First-principles data

crystal, space group, case, theory, remark, result, measured
CoVSi, F-43m, ε_biax = +2% in the (001) plane, PET-OMat-S (machine-learned potential), -, energy relative to the unstrained structure 10.69 meV atom⁻¹; ⟨σ∥⟩ (tension positive) 6.416 GPa, -
SnGeO2, P4/nmm, -0.75% biaxial strain in the (001) plane, rev-vdW-DF2, -, strain perpendicular to the (001) plane 0.457 %, -
Pt6Ge2Si, P-6, -, DFT-PBEsol, -, volume 15.0 Å^3/atom, -
BeCo2Ti, Fm-3m, -, DFT (LDA), doubtful, density of states within about 0.2 eV of the Fermi energy 0.176 states/eV per atom, -
Al6Cu4NiRu, P2/m, -, SevenNet-0 (machine-learned potential), -, formation enthalpy -0.32 eV per atom, -
InGaScAs3, P3m1, -, SevenNet-0 (machine-learned potential), -, formation enthalpy -0.50 eV per atom, -
ZnHgSSe, P3m1, at 0.5 GPa, DFT-r2SCAN, -, relative volume change -0.809 %, -
B2 AgSc, Pm-3m, -, rev-vdW-DF2, -, density of states within about 0.2 eV of the Fermi energy 0.822 states/eV per atom, -
Mn5Si3-type pentavanadium trisilicide, -, -, LAK, doubtful, net magnetization 0.22 Bohr magnetons per atom, -
FeNi5, P-3m1, +2.4% uniaxial strain along [0001], DFT-PBE, -, average transverse strain -0.490 %, -
Ni3PtSiGe3, Pm, -, optB86b-vdW, doubtful: it includes the strain energy of another functional's geometry, formation enthalpy -0.40 eV per atom, -
In2CuAgSe4, I-4, -, MACE-MPA-0+D3(BJ) (machine-learned potential), -, volume 26.0 Å^3/atom, -
InAuSr4N2, Amm2, "uniaxial [100] strain of +3.6%, laterally clamped", DFT-PBE, -, density of states within about 0.2 eV of the Fermi energy 0.265 states/eV per atom; energy relative to the unstrained structure 8.229 meV atom⁻¹; tension-positive uniaxial stress 2.774 GPa, -
indium(II) telluride, -, two-dimensional (2D) nanosheet, DFT-HSE06, -, computed Eg (direct) 2.460 eV, -
BaIn2P2, P63/mmc, -, GW (G0W0 from PBE), -, computed Eg (direct) 0.603 eV, -
ZnCd3Te2Se2, Pm, -, DFT-PBEsol, -, hole effective mass mh* harmonically averaged over directions 0.155 m0, -
Ta2AgLiO6, R3, -, GW (G0W0 from PBE), -, computed band gap 3.74 eV, -
In7GaTeSe7, P3m1, -, PET-MAD-S 1.6+D3(BJ) (machine-learned potential), -, lowest Γ-point phonon frequency excluding acoustic modes (imaginary reported as negative) 12.20 cm-1, -
Zn2MgO3, Cmc21, ε_biax = +1.5% in the (001) plane, DFT-PBE, -, volume 12.5 Å^3/atom, -
face-centered cubic palladium, -, -, PET-MAD-S 1.6 (machine-learned potential), -, volume 14.9 Å^3/atom, volume = 14.71 Å³/atom (diffraction)
PNb2VO10, Pm, -, WC, -, computed Eg (direct) 1.099 eV, -
Cd4Se3Te, Cm, +1.12% shear deformation between [010] and [100], PET-OMAD-S (machine-learned potential), -, energy relative to the unstrained structure 0.122 meV atom⁻¹; σ_shear 0.114 GPa, -
NiPtCoCu, Pmmm, ε_biax = +1.5% in the (100) plane, DFT-PBE, -, computed band gap 0.00 eV, -
InBN2, P-4m2, -, GW (G0W0 from PBE), -, computed band gap 1.43 eV, -